First-principles data

| Formula | Symmetry | Case | Functional | Remark | Result | experimental value |
|---|---|---|---|---|---|---|
| tetragonal C2 Ti1 V1 | #123 | - | PBE | - | mass density 5.317 g/cm^3; mean nearest-neighbor separation 2.119 Å | - |
| CaMgF4 | Cmcm | - | PBE0@PBE | - | computed electronic band gap 8.8 eV | - |
| RuCo2NiSi8 | R3m | +0.75% biaxial strain in the (0001) plane | PBE | doubtful | strain energy E<sub>s</sub> 1.365 meV atom⁻¹ | - |
| trigonal As1 Ga2 N1 | #156 | - | PBEsol | - | mean atomic volume 17 Å³/atom | - |
| orthorhombic Bi1 Ga1 In1 P1 | #25 | - | PBEsol | - | bulk modulus B<sub>0</sub> 51 GPa | - |
| beta-Si3N4 | P63/m | - | CHGNet 0.3.0 (machine-learned potential) | - | second-order elastic constant C<sub>44</sub> 82.88 GPa; ν<sub>VRH</sub> 0.292; Vickers hardness (empirical model) 13.97 GPa; polycrystalline P-wave velocity 10.04 km s⁻¹; transverse acoustic velocity v<sub>T</sub> in polycrystalline form 5.442 km s⁻¹; Debye temperature from elastic wave velocities 821.8 K | C44 117 GPa (β, gas-pressure sintered polycrystal, single-crystal constants derived from X-ray elastic constants via Kröner model, X-ray diffraction), Poisson's ratio 0.27 (ceramic, hot-pressed, 99-100% dense), Vickers hardness 1600 kgf/mm², or 15.69 GPa (298 K, hot-pressed, commercial ceramic, second analysis), longitudinal speed of sound 10600 m/s (β, ceramic, sintered, acicular grains in fine-grained matrix); Si3N4 (phase not stated): transverse speed of sound 6204 m/s, or 6.204 km/s (ceramic), Debye temperature 1150 K |
| trigonal Al1 Cu2 Ga1 O4 | #164 | (10-10) biaxial strain, ε<sub>∥</sub> = +3.6%, ε<sub>⊥</sub> = 0 | PBEsol | - | mean nearest-neighbor separation 1.927 Å; shortest bond length from Ga to its first coordination sphere 1.990 Å; maximum first-shell bond length around gallium 2.027 Å | - |
| Ruddlesden-Popper Ba<sub>3</sub>Zr<sub>2</sub>S<sub>7</sub> | #139 | under biaxial strain of -2.4% in the (001) plane | r2SCAN+D3(BJ)-ATM | - | mean atomic volume 26 Å³/atom | unstrained Ba3Zr2S7 (I4/mmm): volume 26.55 Å³/atom (295 K, diffraction) |